Compound, Space group, Case, Theory, Remark, Result, observed
Ni2PtO4, P222_1, -, r²SCAN+U, -, density 8.17 g/cm³; energy above competing phases 30 meV/atom, -
Cr3Ru4Zn, Im-3m, -, r²SCAN, -, density 9.77 g/cm³; energy above competing phases 161 meV/atom; cohesive energy 4.51 eV/atom; states at Fermi level 1.09 per eV per atom, -
CoFe2GeTe2, R3m, -, r²SCAN, -, shear modulus 13 GPa; Young's modulus 35 GPa, -
LaGa2P3, P3m1, no spin, r²SCAN+rVV10, -, energy of formation -0.8 eV per atom, -
Mn2Fe2Co, R-3m, -, r²SCAN, -, largest atomic moment 3.48 μB; magnetisation 2.66 T; size of the spin polarisation at Fermi level 42 %; lead of parallel spins over the best other order 21 meV per magnetic atom, -
NiIn2GeO6, P1, -, r²SCAN+U, the magnetic order is undecided, net moment 0.1 μB per atom, -
Mn6RuSn, Fm-3m, -, r²SCAN, -, density 7.52 g/cm³; cohesive energy 3.64 eV/atom; states at Fermi level 0.467 per eV per atom, -
Fe3GaSn2, P6/mmm, -, r²SCAN, -, volume 17 Å³ per atom, -
Th2Mn2In, Cmmm, "double counting: fixed, bands: r2scan, kelvin: 600", r²SCAN+DMFT at 600 K with a fixed double counting, -, "magnetic ions' share of the states at the poorer edge of the gap by DMFT, taken as 0 if there is no gap or a wide band sets it 0.00 %", -
YF3, Pm-3m, -, r²SCAN, -, net moment 0.0 μB per atom, -
CrHfNSe2, C2/m, -, r²SCAN+rVV10, -, computed band gap 0.5 eV, -
HfRu2Te6, Pnma, -, r²SCAN+rVV10, -, density 8.59 g/cm³; energy above competing phases 119 meV/atom; cohesive energy 4.38 eV/atom; states at Fermi level 0.19 per eV per atom, -
LaMn3AlN4, P21/c, -, r²SCAN, -, largest atomic moment 3.73 μB; magnetisation 0.00 T; lead of parallel spins over the best other order -324 meV per magnetic atom, -
NdTiTe3, Cmcm, -, r²SCAN+rVV10, 4f moments left out, net moment 0.0 μB per atom, -
MnFeCo2Al3, I4mm, (105) surface, r²SCAN, -, surface energy 2.2 J/m², -
Nb2VO5, Cc, -, r²SCAN+U, -, largest atomic moment 2.04 μB; magnetisation 0.00 T; lead of parallel spins over the best other order -6 meV per magnetic atom, -
marshite (cuprous iodide), -, -, the RPA on the bulk modulus (on r²SCAN's orbitals), -, bulk modulus by the RPA 43 GPa, "bulk modulus = 36.6 GPa (powder, high-pressure neutron diffraction)"
WReN2, P-3m1, -, r²SCAN, -, energy of formation -0.1 eV per atom, -
Ru2O5, C2/m, -, r²SCAN+rVV10, -, density 6.04 g/cm³; cohesive energy 4.92 eV/atom; states at Fermi level 0.335 per eV per atom, -
Na4MgWO6(11-1), C2/m, -, r²SCAN+rVV10, -, ionization potential 4.8 eV, -
TiMn3RuP4, Pmc2_1, -, r²SCAN+rVV10, -, density 5.57 g/cm³; energy above competing phases 79 meV/atom; cohesive energy 4.73 eV/atom; states at Fermi level 0.44 per eV per atom, -
Cs3AgAu2As2, C2/m, -, r²SCAN+rVV10, -, energy of formation -0.6 eV per atom, -
Ni4Mo11N16, P3m1, "double counting: fixed, bands: r2scan, kelvin: 600", "r²SCAN+DMFT at 600 K with a fixed double counting, paramagnetic", -, paramagnet's gap by DMFT 0.0 eV; paramagnet's largest lasting local moment along one axis by DMFT 0.66 μB; largest instantaneous local moment along one axis by DMFT 1.69 μB, -
LaCu3Sb2, P2_1/m, -, r²SCAN+rVV10, -, density 7.83 g/cm³; energy above competing phases 16 meV/atom; cohesive energy 4.25 eV/atom; states at Fermi level 0.28 per eV per atom, -